DFT results

compound, space group, system, expt., theory, calculated band gap [eV]
MgZn5O6, P3m1, -, -, DD-PBE0+SOC, 3.46
NbTaWMo, Pmmm, -, -, DFT-HSE06, 0.00
W4Nb2C3Si3, P3m1, -, -, r²SCAN+SOC, 0.00
ZrInSi2, P4/mmm, on the lattice of ZrInAl2, -, DFT-HSE06, 0.00
SrCa2P2, P-3m1, -, -, DFT-PBEsol, 1.54
ZnLa2N2, I4/mmm, in the MgLa2N2 lattice, -, DFT-HSE06, 0.00
PtAgCu2, Fm-3m, -, -, TM, 0.00
Sc4ZrO4, I4/m, -, -, DFT-r2SCAN, 0.00
MgSnO3, P21/m, -0.8% uniaxial strain along [010], "MgSnO3 (phase not stated): optical gap 3.38 eV (film, direct allowed, spray-deposited from 1:1 Mg:Sn solution, annealed at 500 C, Tauc plot)", DSH, 5.91
silicon diselenide (SiSe2), Ibam, at p = 4 GPa, SiSe2 (phase not stated) at ambient pressure: band gap 2.4 eV, r²SCAN+D3(BJ), 1.58
tetragonal zirconia, -, -, band gap 5.8 eV (tetragonal), rMS-RPBEl, 4.37
Al5C3N, P63mc, +1% axial strain along [11-20] at fixed cross-section, "unstrained Al5C3N (alloy, P63/mmc): band gap 2.2 eV", HISS, 1.96